First-principles data

Crystal  Symmetry  System  Functional  Remark  Result  lab value
AgCuIn2Te4  I-42m  +1% biaxial strain in the (001) plane  B3LYP  -  calculated bandgap energy 0.88 eV  -
monoclinic Ba₃SrAg₄Se₆  Cm, no. 8  -0.5% biaxial strain in the (100) plane  r²SCAN  -  elastic strain energy 0.361 meV/atom; mean in-plane stress σ∥ (positive = tensile) -0.419 GPa  -
orthorhombic Na₂HgBr₂Cl₂  Cmmm, no. 65  -  BEEF-vdW  -  cell volume per atom 28.4 A^3/atom  -
orthorhombic BaTi₂N₃  Immm, no. 71  -  MACE-MPA-0 (machine-learned potential)  -  cell volume per atom 13.8 A^3/atom  -
hexagonal BeZn₂STe₂  P6₃mc, no. 186  -  PBEsol  -  ΔEf -0.49 eV atom⁻¹  -
monoclinic Pb₄Sn₂S₂TeSe₃  C2, no. 5  -  HSE06  -  calculated bandgap energy 0.51 eV  -
tetragonal NbAs (niobium arsenide)  I4₁md, no. 109  +5.4% shear strain between [100] and [001]  rev-vdW-DF2  without LO-TO splitting  highest phonon wavenumber at q = 0 (without LO–TO splitting) 274 1/cm  unstrained NbAs (body-centred tetragonal, non-centrosymmetric (C4v), I41md): highest zone-centre phonon = 275 cm⁻¹ (single crystal, 300 K, Raman spectroscopy)
rhombohedral Lu₂BiSbO₆  R3, no. 146  -1% biaxial strain in the (0001) plane  HSE06+BSE  -  refractive index at 589 nm including excitonic effects 2.438  -
orthorhombic Mg₂Zn₃Se₄Te  Imm2, no. 44  -  r²SCAN  -  cell volume per atom 25.3 A^3/atom  -
rhombohedral La₄Mg₃Ga  R3̄m, no. 166  at 1 GPa  r²SCAN  -  wavenumber of the lowest-lying optical phonon at the Brillouin zone centre (negative if imaginary) 63.27 1/cm  -
tetragonal Cu₄Ag₄Ge  I4/mmm, no. 139  -  r²SCAN  without LO-TO splitting  highest phonon wavenumber at q = 0 (without LO–TO splitting) 191 1/cm  -
PdGeSe4  P2/m  -  MS-PBEl  -  DOS near EF (about ±0.2 eV) 0.102 states/eV per atom  -
FeCuN  P4/nmm  -  PBEsol  -  cell volume per atom 9.6 A^3/atom  -
rhombohedral Cd₂AlBiO₆  R3, no. 146  -  r²SCAN+D4  doubtful  relative permittivity εr (electronic contribution, averaged over directions) 5.200; polarization-averaged long-wavelength refractive index 2.280  -
monoclinic H₄CrO₂Br₂  C2/m, no. 12  -  PBEsol+U  -  total magnetic moment per atom 0.44 Bohr magnetons per atom  -
cubic Rb₃KH₄  Pm3̄m, no. 221  -  r²SCAN  -  relative permittivity εr (electronic contribution, averaged over directions) 2.624; polarization-averaged long-wavelength refractive index 1.620; double refraction (ne − no) 0.000  -
monoclinic ScBr₂I  C2/m, no. 12  on the lattice of TlBr2I  HISS  -  calculated direct band gap 0.869 eV  -
monoclinic In₂GaAlSbAs₂P  Cm, no. 8  -  vdW-DF  -  ΔEf -0.30 eV atom⁻¹  -
Ta4Nb3  P6/mmm  -3.6% biaxial strain in the (0001) plane, other dimensions held  SCAN  -  DOS near EF (about ±0.2 eV) 0.761 states/eV per atom  -
trigonal Cu₃In₂  P3̄m1, no. 164  -  WC  doubtful: it includes the strain energy of another functional's geometry  ΔEf 0.02 eV atom⁻¹  -
cubic LiAgSe  F4̄3m, no. 216  -  LDA  -  wavenumber of the lowest-lying optical phonon at the Brillouin zone centre (negative if imaginary) 133.3 1/cm  -
trigonal FrLi₃S₂  P3̄m1, no. 164  +2% biaxial strain in the (10-10) plane, other dimensions held  HSE06  -  calculated direct band gap 3.640 eV  -
rhombohedral In₂Ga₅Sb₇  R3m, no. 160  -  AM05  doubtful: it includes the strain energy of another functional's geometry  ΔEf -0.10 eV atom⁻¹  -
rhombohedral ZnInF₆  R3̄, no. 148  +3.6% shear strain between [0001] and [1-100]  PET-MAD-S 1.6 (machine-learned potential)  without LO-TO splitting  highest phonon wavenumber at q = 0 (without LO–TO splitting) 529 1/cm  -